{"compound": "hexagonal Hf2 S1", "space_group": "P63/mmc", "method": "r2SCAN", "ratio of the second-greatest to the greatest of the three principal plasma energies": 0.98, "share of sunlight that a flat surface absorbs [%]": 53, "transmittance of daylight through a film 200 nm thick [%]": 0.00, "plasmonic quality −ε1/ε2 at 555 nm": 0.00, "reflectance at 555 nm [%]": 49, "contrast of the reflectance between polarisations at 555 nm [points]": 5}
{"compound": "trigonal Al2 Co2 Si1", "space_group": "P-3m1", "method": "r2SCAN", "volume [Å³ per atom]": 13}
{"compound": "orthorhombic Al1 Hf2 Nb1(221)", "space_group": "Cmcm", "method": "r2SCAN", "work function [eV]": 4.2}
{"compound": "wolframite-type MgWO4", "space_group": "P2/c", "method": "HSE06", "volume [Å³ per atom]": 11, "measured": "volume = 11.00 Å³/atom (diffraction)"}